AgLaTe₂ (No. 19); r2SCAN; V/N: 33 Å^3/atom
FrAt (Pm-3m); r2SCANh; V/N: 55 Å^3/atom
Al₂ClCuSe₃ (No. 8); r2SCAN; V/N: 24 Å^3/atom
silver tetrachlorogallate (No. 82); r2SCAN; V/N: 29 Å^3/atom
Al₂MoRu₃ (No. 123); SevenNet-l3i5 (machine-learned potential); V/N: 14 Å^3/atom
AgCuGe₂Sr (No. 119); optB88-vdW; V/N: 20 Å^3/atom
Li4AgBr5 (R3m); r2SCAN; V/N: 26 Å^3/atom
BiInF4 (C2/c); PET-MAD-S 1.6 (machine-learned potential); V/N: 20 Å^3/atom
CuAl4Si (R-3m); r2SCAN; V/N: 17 Å^3/atom
Ni₂Si₂Ti (No. 139); PBEsol; V/N: 13 Å^3/atom
Be₂Bi₃SbSi₂ (No. 5); HSE06; V/N: 26 Å^3/atom
CaF₆NaY (No. 143); r2SCAN; V/N: 12 Å^3/atom
HfMgO₅Si (No. 9); PBEsol; V/N: 12 Å^3/atom
chalcopyrite Ga₀.₅Al₀.₅P; r2SCAN; V/N: 20 Å^3/atom
ordered WS₁.₂Se₀.₈ (No. 8); rVV10; V/N: 20 Å^3/atom
Al₂BLaRu₂ (No. 123); HISS; V/N: 16 Å^3/atom [measured: volume = 16.73 Å³/atom (295 K, diffraction)]
ordered GaP₀.₆As₀.₄ (No. 8), pressurized to 2 GPa; LDA; V/N: 20 Å^3/atom
GeHf₂O₈Si (No. 21); SevenNet-l3i5+D3(BJ) (machine-learned potential); V/N: 12 Å^3/atom
AlBeGaTe₄ (No. 82); PBEsol; V/N: 28 Å^3/atom
Ga5AlP4As2 (P3m1), -1% uniaxial strain along [11-20]; r2SCAN; V/N: 21 Å^3/atom
AlMg (No. 63); MS0 (remark: doubtful: it relaxed to a cell whose proportions differ from the given one's by over 8%); V/N: 20 Å^3/atom
La₄O₉Sr₃ (No. 146); SevenNet-0 (machine-learned potential); V/N: 19 Å^3/atom
chalcopyrite cadmium tin arsenide (No. 122); LDA; V/N: 27 Å^3/atom
Al₅N₂P₃ (No. 160), -2.4% uniaxial strain parallel to [112̄0]; BEEF-vdW; V/N: 16 Å^3/atom